Calculations on tetragonal Bi2OS2 [#129] (+4.5% shear, axes [001] and [100]) with rVV10 yield a calculated E_gap of 0.9 eV. In the lab, unstrained Bi2OS2 (tetragonal layered, CeOBiS2 type, P4/nmm) shows a band gap of 0.99 eV (powder, diffuse reflectance).
With DFT (PBEsol), we obtain for orthorhombic MoW2Si6 [#69] an average volume per atom of 13 A^3/atom.
Calculations on cubic IrRuTiMg [#216] with PET-MAD-S 1.6 (machine-learned potential) yield a K0 of 173 GPa.
With PET-MAD-S 1.6 (machine-learned potential), we obtain for tetragonal AgLi2PO4 [#121] (remark: without LO-TO splitting) a highest optical phonon frequency at Γ of 968 cm^-1.